Formula; Space group; System; Functional; Remark; Result; experimental value
(10-10)-oriented wurtzite cadmium telluride surface; -; 11.9 Å thick; HSE03; -; electron affinity 3.72 eV; CdTe (F-43m): electron affinity = 4.28 eV
MgZnGe2O6; C2/c; -; PBE+D3; doubtful: it includes the strain energy of another functional's geometry; energy of mixing from MgGeO3 and ZnGeO3 in the C2/c structure -10.68 meV/atom; -
WSO2; P4/mmm; -; r²SCAN; -; "density 6.039 g/cm³; mean distance to the nearest neighbour 2.014 Å; mean distance from O to its 2 nearest neighbours 1.895 Å; mean distance from S to its 2 nearest neighbours 2.372 Å"; -
(101)-oriented SrNi2As2 surface; I4/mmm; 7.6 Å thick; RPBE; -; work function 4.09 eV; -
Ta3NbC3; R3m; phosphorus substituting for carbon (site 2 of 3), substitution level 1/12; GGA-PBEsol; -; substitution energy 1.96 eV; -
Mg2SO; P4/mmm; fluorine substituting for sulfur, +0.5% biaxial strain in the (001) plane, 1/8 doping; GGA-PBEsol; -; "lattice constant a 3.418 Å; lattice constant c 4.722 Å; mean distance from the doped site to its 6 nearest neighbours 2.322 Å; change in volume per atom -0.464 %"; -
HfTiGe2Si2; F222; -; PET-OMat-S (machine-learned potential); -; "shear modulus (Hill average) 83.66 GPa; Young's modulus (Hill average) 203.9 GPa; Poisson's ratio (Hill average) 0.218; longitudinal speed of sound in a polycrystal 5.634 km/s; transverse speed of sound in a polycrystal 3.381 km/s; elastic Debye temperature 440.3 K"; -
(100)-oriented TaPO5 surface; P4/nmm; 9.7 Å thick; vdW-DF-cx; doubtful: it includes the strain energy of another functional's geometry; surface energy 1.59 J/m²; -
PbSeO3; P21/m; (001) surface, 19.2 Å film; HSE06@PBE; -; ionization energy 6.60 eV; -
Lu2CdSe4; Fd-3m; neutral Cd-on-Lu antisite, 28-atom cell, from the pure elements; GGA-PBEsol; doubtful; formation energy 4.61 eV; -
(100)-oriented InGaAlAs3 surface; Imm2; 6.2 Å thick; HSE06@PBE; -; calculated smallest direct gap 1.341 eV; -
NbW3Se8; Pmm2; phosphorus substituting for selenium (site 1 of 4), 12.5% P doping; r2SCAN+rVV10; -; density of states within about 0.4 eV of the Fermi level 0.430 states/eV per atom; -
tolbachite (CuCl2); C2/m; sheet, 2 layers; rSCAN; -; magnetic moment 0.33 μB per atom; -
PdNiGaAs; Pmn21; (010) surface, 11.3 Å film; r2SCAN+rVV10; -; work function 4.92 eV; -
cubic palladium diselenide; -; neutral selenium vacancy defect, supercell size: 24 atoms; r²SCAN; -; density of states within about 0.4 eV of the Fermi level 0.579 states/eV per atom; -
Hf2Ru2AsP; P-6; Pb substituting for As (next to 6 Hf and 3 Ru), 1 in 6; GGA-PBE; doubtful: it includes the strain energy of another functional's geometry; substitution energy 3.03 eV; -
L21 MnFe2Al; -; -; GGA-PBE; -; lattice constant a 5.669 Å; a = 5.847 Å (X-ray diffraction)
K5Sr2P3; I4/mmm; -; GGA-PBE; -; volume 34.4 Å³ per atom; -
(11-20)-oriented Cd2Be2S3Te surface; P3m1; 9.8 Å thick; GGA-PBE; -; electron affinity 3.75 eV; -
rock-salt RbCl; Fm-3m; -; GGA-PBE; -; volume 37.6 Å³ per atom; volume = 35.63 Å³/atom (diffraction)
HfMn3Fe3Si6; P2; -; PET-OMat-S (machine-learned potential); not the ground state; volume 12.5 Å³ per atom; -
D022 VPt3; I4/mmm; -; r²SCAN; -; calculated band gap 0.00 eV; -
Mg4ZnO5; C2/m; neutral oxygen vacancy defect (next to 6 Mg), supercell size: 30 atoms; GGA-PBEsol; -; "mean outward shift of the defect site's first shell of neighbours 0.017 Å; largest shift of a host atom 0.024 Å"; -
InGaSSe; -; neutral gallium vacancy defect in a sheet, supercell size: 36 atoms; HSEsol; doubtful; electron affinity 6.07 eV; -